{"compound": "zirconium tin sulfide (ZrSnS4)", "space_group": "Imma, #74", "method": "HSE06@PBE", "remark": "doubtful: the step to a band edge, which was taken from another method's bands, may not hold here", "calculated band gap [eV]": 1.18}
{"compound": "corundum-type Lu2S3", "method": "GGA-PBEsol", "calculated band gap [eV]": 2.27, "experiment": "band gap 3.44 eV (295 K, optical absorption edge)"}